First-principles data

- Co7In in Fm-3m: r2SCAN atomic volume 12.1 Å³/atom
- TiIr₇ in Fm-3m, +2% (001) biaxial strain: r2SCAN atomic volume 14.6 Å³/atom
- Hf5Co in P4/mmm: AM05 atomic volume 19.2 Å³/atom
- In3PO7 in R3m: AM05 atomic volume 14.0 Å³/atom
- ordered Cs₁.₅Rb₀.₅AuP in Pm: WC atomic volume 32.1 Å³/atom
- ordered Ga₀.₇₅Al₀.₂₅N in P3m1: GFN1-xTB (tight binding) atomic volume 12.8 Å³/atom
- Au₃PSe₄ in I-42m: PBE0 atomic volume 24.5 Å³/atom
- NiSi2 in Fm-3m, +2% uniaxial strain along [110]: HSE06 atomic volume 13.0 Å³/atom [measured: unstrained NiSi2 (Fm-3m): volume 13.17 Å³/atom (diffraction)]
- B₅PAsSb₃ in R3m, +0.75% (10-10) biaxial strain: HSE06 atomic volume 15.9 Å³/atom
- AgSn₂Te₃ in Immm, +1% [010] uniaxial strain: PBEsol atomic volume 28.2 Å³/atom
- Li₂YSbSe₄ in P2/m: PET-OMAD-S (machine-learned potential) atomic volume 22.4 Å³/atom
- stannite-type Cu₂HgSiTe₄, +1.6% [100] uniaxial strain: r2SCAN atomic volume 28.1 Å³/atom
- Ti₃WZn₂ in P4/mmm: BLYP atomic volume 16.5 Å³/atom
- Pd₂CoNi in C2/m: SevenNet-l3i5 (machine-learned potential) atomic volume 13.5 Å³/atom
- ordered CdS₀.₂Te₀.₄Se₀.₄ in P1: PBEsol atomic volume 29.6 Å³/atom
- Ta₂Co₃Ru₃ in Fmmm: PBEsol atomic volume 13.0 Å³/atom
- MoN₂ in P-6m2, under 16 GPa: PET-MAD-S 1.6 (machine-learned potential) atomic volume 8.9 Å³/atom
- Ga₅AlP₂As₄ in R3, +1.2% [1-100] uniaxial strain: SevenNet-0 (machine-learned potential) atomic volume 22.8 Å³/atom
- SbS₂ in C2/m: LDA atomic volume 21.9 Å³/atom
- MgVO₂ in C2/m, +2% [100] uniaxial strain: LC-ωPBE atomic volume 9.7 Å³/atom
- Ca₂MgS₃ in Immm: PBEsol atomic volume 20.7 Å³/atom
- Sc₂Ni₂Si in Immm, -1.5% (001) biaxial strain: SevenNet-l3i5 (machine-learned potential) atomic volume 15.3 Å³/atom
- Si₅C in P3m1: optPBE-vdW atomic volume 17.2 Å³/atom
- ordered PbZnSe₀.₅S₀.₅Te in Pm: N12 atomic volume 28.4 Å³/atom